DFT results

Formula	lab value	Method	Average volume per atom [Å^3/atom]
tetragonal barium titanate	volume = 12.85 Å³/atom (diffraction)	DFT-r2SCAN	12.9